DFT results

La2NiMnO6 (R-3) by r2SCAN+U => computed smallest valence-to-conduction band separation at the same k-point 1.69 eV
PaMoO4 (I41md, #109) by DFT (r2SCAN) => compression modulus 177 GPa
MoAs (P-6m2) by r2SCAN+rVV10 => magnetic moment 0.0 μ_B/atom
BaAu2NbS4 (Cm, #8) by DFT (r2SCAN) => magnetic moment 0.0 μ_B/atom
Y2Mn3P4 (Pnma, #62) by r2SCAN+rVV10 => computed bandgap energy 0.0 eV
KNaNb2O4 (P-3m1, #164) by r2SCAN+rVV10 => density 5.57 g/cm^3, energy relative to the most stable decomposition products 2 meV/atom, cohesive energy (E_coh) 5.82 eV per atom
aluminum orthoborate (Pna21, #33) by DFT (r2SCAN) => volume per atom 8 A^3/atom [experimental value: AlBO3 (R-3c): volume = 7.91 Å³/atom (diffraction)]
TiP (I41md) by r2SCAN+rVV10 (remark: the magnetic order is undecided) => largest site-resolved magnetic moment 0.48 μB, magnetization 0.27 T, magnitude of the spin polarisation of the Fermi-level density of states 6 %, energetic preference for ferromagnetism over the lowest-lying alternative ordering 0.5 meV per magnetic atom
Sr2MoO4 (Cmce, #64), u: 3.5, j: 0.35, bands: r2scan, kelvin: 600 by r2SCAN+DMFT on the frontier bands at 600 K with U = 3.5 eV and J = 0.35 eV => single-axis instantaneous local moment (frontier-band DMFT) 1.94 μB
AlSn2Se5F (P2/m, #10) by r2SCAN+rVV10 => ΔEf -1.0 eV per atom
BaCo2NbN3 (P21/m, #11) by DFT (r2SCAN) (remark: the magnetic order is undecided) => largest site-resolved magnetic moment 1.85 μB, magnetization 0.45 T, magnitude of the spin polarisation of the Fermi-level density of states 37 %, energetic preference for ferromagnetism over the lowest-lying alternative ordering 0.0 meV per magnetic atom
Y2Ge (P-3m1, #164) by DFT (r2SCAN) => computed bandgap energy 0.0 eV
BaVO3 (P63/mmc, #194), double counting: following, bands: r2scan, kelvin: 600 by r2SCAN+DMFT at 600 K => share of the density of states projected onto magnetic ions at the poorer gap edge in dynamical mean-field theory (0 if there is no gap or a wide band sets it) 0.00 %
Al7Si8 (P-3, #147), no spin by DFT (r2SCAN) => volume per atom 18 A^3/atom
Mn23Si6 (Fm-3m) by DFT (r2SCAN) => volume per atom 13 A^3/atom
(150)-oriented YFeSi2 surface (Cmcm, #63) by DFT (r2SCAN) => surface energy per unit area 1.2 J/m2
Be13C5N2 (P-3m1, #164) by diffusion Monte Carlo on cohesion (with LDA's fixed nodes, against r2SCAN) => DMC correction to E_coh -0.27 eV per atom
NiRhTe4 (P21/c, #14) by DFT (r2SCAN) => largest site-resolved magnetic moment 0.73 μB, magnetization 0.00 T, magnitude of the spin polarisation of the Fermi-level density of states 0.00 %, energetic preference for ferromagnetism over the lowest-lying alternative ordering -36 meV per magnetic atom
Fe6NiRh4Ga (P2/m), double counting: fixed, bands: pbesol, kelvin: 600 by PBEsol+DMFT at 600 K with a fixed double counting, paramagnetic => DMFT-calculated electronic gap of the paramagnet 0.0 eV, largest long-lived local moment along one axis in paramagnetic DMFT 2.75 μB, highest DMFT-calculated instantaneous local moment along the quantization axis 2.93 μB
Fe3ScO6 (C2/c, #15) by hybrid DFT (HSE06) => magnetic moment 0.0 μ_B/atom
MoMn2Co3B3 (Pmma), (201) surface by DFT (r2SCAN) => electron work function 4.3 eV
L12 Fe3Pd by PBEsol+DMFT at 600 K with a fixed double counting, paramagnetic => DMFT-calculated electronic gap of the paramagnet 0.0 eV, highest DMFT-calculated instantaneous local moment along the quantization axis 2.66 μB, largest long-lived local moment along one axis in paramagnetic DMFT 2.32 μB
(10-12)-oriented Nb2Mn3Al surface (P63/mmc, #194) by DFT (r2SCAN) => electron work function 4.0 eV
BiSnCl5 (P63/m, #176) by r2SCAN+rVV10 => ΔEf -1.0 eV per atom
AgGaNb2S5 (P31m, #157) by r2SCAN+rVV10 => density 4.91 g/cm^3, energy relative to the most stable decomposition products 45 meV/atom, cohesive energy (E_coh) 4.89 eV per atom, DOS at EF 0.32 per eV per atom
CoPd2Te2 (Ibam, #72), double counting: fixed, bands: r2scan, kelvin: 600 by r2SCAN+DMFT at 600 K with a fixed double counting, paramagnetic => DMFT-calculated electronic gap of the paramagnet 0.0 eV, effective mass enhancement from dynamical mean-field theory 1.21, DMFT electronic specific heat coefficient per formula unit 5.2 mJ/(mol K²), largest long-lived local moment along one axis in paramagnetic DMFT 0.15 μB, highest DMFT-calculated instantaneous local moment along the quantization axis 1.41 μB
ZnAl2O4 spinel (Fd-3m) by hybrid DFT (HSE06) => computed bandgap energy 6.0 eV
LiCaCu3Ru3O12 (R-3, #148) by r2SCAN+U => magnetic moment 0.3 μ_B/atom
Zr2Ge (P6222, #180) by DFT (r2SCAN) => compression modulus 127 GPa
Mn5CP2 (Pnma, #62), no spin by r2SCAN+rVV10 => ΔEf 0.0 eV per atom
SrCo2NbN3 (P1, #1) by DFT (r2SCAN) => largest site-resolved magnetic moment 1.81 μB, magnetization 0.26 T, magnitude of the spin polarisation of the Fermi-level density of states 16 %, energetic preference for ferromagnetism over the lowest-lying alternative ordering -35.7 meV per magnetic atom
ZrAg4As3 (P21/m) by r2SCAN+rVV10 => volume per atom 18 A^3/atom